Simulation summary

Calculations on hexagonal close-packed Rh (uniaxially strained by +2.4% along [11-20]) with SCAN yield an electronic DOS in a window of about ±0.2 eV centered on the Fermi energy of 1.688 states/eV per atom.
Calculations on AlAs3Ga2 (Imm2) (ε_biax = -2% in the (001) plane) with GFN1-xTB (tight binding) yield an energy relative to the unstrained structure of 5.134 meV atom⁻¹ and an average in-plane normal stress (+ tensile, − compressive) of -1.827 GPa.
Calculations on Mg5O6Zn (C2/m) (ε_biax = -1% in the (001) plane) with PBE yield a cell length a of 13.00 Å, a lattice constant b of 2.987 Å, a c lattice constant of 6.054 Å, a density of 4.105 g/cc, a mean NN distance of 2.104 Å and a shortest Zn–neighbor distance in the first coordination shell of 2.134 Å.
With PBE+U, we obtain for O14P4PbV2 (P-1) an average volume per atom of 13.1 Å³ per atom. Measurements on it find a volume of 12.33 Å³/atom (diffraction).
With PBE, we obtain for GeSi3O8 (C2/m) (-0.5% biaxial strain in the (001) plane) a directional harmonic mean hole mass ⟨1/mh*⟩⁻¹ of 1.320 mₑ.
With PBEsol, we obtain for Co6MoNb (P-6m2) (at 2.5 gigapascals) a cell length a of 5.049 Å, a c lattice constant of 4.043 Å, a density of 10.09 g/cc, a mean NN distance of 2.444 Å and a mean Nb-site bond distance (CN = 12) of 2.532 Å.
Calculations on rutile O2Sn (uniaxially strained by +1.6% along [001]) with PBEsol yield a lowest ω_opt(Γ) (< 0 if imaginary) of 107.4 cm^-1.
With LDA, we obtain for Si4TiZr (C2/m) an average volume per atom of 14.9 Å³ per atom.
Calculations on Au2InPd (Pmmm) with PBE (remark: without LO-TO splitting) yield a top zone-centre optical mode of 161 cm^-1.
Calculations on HO3Ta (R-3c) with PBEsol yield a density of 8.597 g/cc, a mean NN distance of 1.563 Å, a cell length a of 4.645 Å, a c lattice constant of 14.26 Å and a mean H-site bond distance (CN = 6) of 2.160 Å.
With PBE+U, we obtain for CrLiMn3O8 (R3m) a net magnetic moment μ of 0.92 Bohr magnetons per atom.
With PBE, we obtain for orthorhombic perovskite NbO3Rb (ε_biax = -4.5% in the (001) plane) a calculated smallest direct gap of 3.733 eV.
With GFN1-xTB (tight binding), we obtain for MoS4W (R3m) (ε_biax = +0.75% in the (0001) plane) (remark: doubtful: it relaxed to a cell whose proportions differ from the given one's by over 8%) an electron effective mass m* of 0.83 mₑ.
Calculations on ClSeZn (P21/m) with PET-OMat-S (machine-learned potential) (remark: doubtful: it includes the strain energy of another functional's geometry) yield an E_f of -0.75 eV atom⁻¹.
Calculations on TaMoRe2 (P2/m) with r²SCAN yield an electronic DOS in a window of about ±0.2 eV centered on the Fermi energy of 0.721 states/eV per atom and a mean magnitude of the group velocity on the Fermi surface of 5.606 10⁵ m/s.
Calculations on WMoN2 (P-3m1) (+1% biaxial strain in the (10-10) plane) with PBEsol yield a c lattice constant of 5.753 Å, a density of 12.76 g/cc, a mean NN distance of 2.175 Å, a shortest Mo–neighbor distance in the first coordination shell of 2.181 Å, a distance from Mo to its farthest first-shell neighbor of 2.185 Å and an εzz (z normal to the (10-10) plane) of -0.748 %.